With DFT (PBEsol), we obtain for Ta3HfSi2 [Fmm2] a volume per atom of 16.3 A^3/atom.
Calculations on rock salt lead(II) telluride (under uniaxial strain of +3.6% in the [111] direction) with r2SCAN+rVV10 yield a volume per atom of 34.7 A^3/atom. In experiments on unstrained PbTe (Fm-3m), the volume is 33.90 Å³/atom (diffraction).
With optB86b-vdW, we obtain for NbYN2 [P6_3/mmc] (under biaxial strain of +4.5% in the (0001) plane) a volume per atom of 12.9 A^3/atom.
Calculations on PbIn2SrCl6 [R3] with DFT (r2SCAN) yield a volume per atom of 33.7 A^3/atom.
Calculations on LiMgAs [F-43m] with MS1 yield a volume per atom of 19.6 A^3/atom.
Calculations on In2PdNi [P4/mmm] with PET-OMAD-S (machine-learned potential) yield a volume per atom of 16.2 A^3/atom.
With DFT (r2SCAN), we obtain for Zn4NaAs3 [R-3m] a volume per atom of 20.2 A^3/atom. Measurements on Zn4NaAs3 (R-3m) find a volume of 20.61 Å³/atom (200 K, diffraction).
With AM05, we obtain for Sr3SiO [Imma] a volume per atom of 25.2 A^3/atom. Measurements on Sr3SiO (Pnma) find a volume of 25.54 Å³/atom (diffraction).
With r2SCAN+D3(BJ)-ATM, we obtain for ordered Hg0.5Zn0.5SnSb2 [I-4] a volume per atom of 32.8 A^3/atom.
Calculations on LaPbO2Cl [I4mm] with DFT (PBEsol) yield a volume per atom of 20.2 A^3/atom.
With r2SCAN+D3(BJ), we obtain for AlMg2NaS4 [I-42m] a volume per atom of 22.2 A^3/atom.
With AM05, we obtain for In2Sc6CN [Fm-3m] a volume per atom of 17.9 A^3/atom.